DFT results

formula & space group & system & functional & remark & result & measured \\
\hline
wurtzite AlN & P63mc & - & DFT-r2SCAN & - & rms displacement along one axis at 0 K (Al) 0.041 Å; rms displacement along one axis at 0 K (N) 0.047 Å & - \\
Sr$_{3}$TaP$_{3}$O & Pnma & - & r2SCAN+rVV10 & - & rms displacement along one axis at 0 K (Sr) 0.043 Å; rms displacement along one axis at 0 K (Ta) 0.031 Å; rms displacement along one axis at 0 K (P) 0.053 Å; rms displacement along one axis at 0 K (O) 0.056 Å & - \\
Mg3SeS2 & Cc & - & DFT-r2SCAN & signs depend on the cell's orientation & piezoelectric strain coefficient (d31) 2.7 pC/N; piezoelectric strain coefficient (d32) 2.7 pC/N; piezoelectric strain coefficient (d33) -5.4 pC/N; piezoelectric strain coefficient (d35) -0.1 pC/N & - \\
Pd3P2Se6S2 & P-3m1 & at 600 K & r2SCAN+rVV10 & - & frequency below which heat is carried (50%) 25 cm-1; frequency below which heat is carried (90%) 84 cm-1 & - \\
chromium(III) tetraphosphate & P2$_{1}$/c & - & r2SCAN+U & - & mean phonon frequency (Cr) 321 cm-1; mean phonon frequency (P) 649 cm-1; mean phonon frequency (O) 542 cm-1 & - \\
CuInZrSe$_{3}$ & Cmcm & electron transport & r2SCAN+SOC & The undoped crystal's own electrons and holes change the coefficient by 10 μV/K or more up to 10¹⁹ per cm³ at 600 K and up to 10²⁰ at 900 K, and the second set's often at heavier doping and lower temperature too. Those values hang on the gap, and on giving electrons and holes the same relaxation time. r2SCAN usually makes a gap too narrow. HSE06 gives these bands a gap of 0.78 eV & highest power factor over relaxation time (300 K) 18 ×10¹⁰ W/(m K² s); highest power factor over relaxation time (600 K) 34 ×10¹⁰ W/(m K² s); highest power factor over relaxation time (900 K) 47 ×10¹⁰ W/(m K² s) & - \\
hafnium disulfide & P6$_{3}$/mmc & - & r2SCAN+rVV10 & has imaginary modes; without LO-TO splitting & highest zone-center phonon 334 cm-1 & HfS2 (1T, P-3m1): highest zone-centre phonon = 337.4 cm⁻¹ (single crystal, 300 K, Raman scattering) \\
Lu3Y13O24 & P1 & - & DFT-r2SCAN & signs depend on the cell's orientation & piezoelectric stress coefficient (e11) 0.01 C/m²; piezoelectric stress coefficient (e12) 0.01 C/m²; piezoelectric stress coefficient (e13) 0.01 C/m²; piezoelectric stress coefficient (e14) 0.00 C/m²; piezoelectric stress coefficient (e15) 0.00 C/m²; piezoelectric stress coefficient (e16) 0.00 C/m² & - \\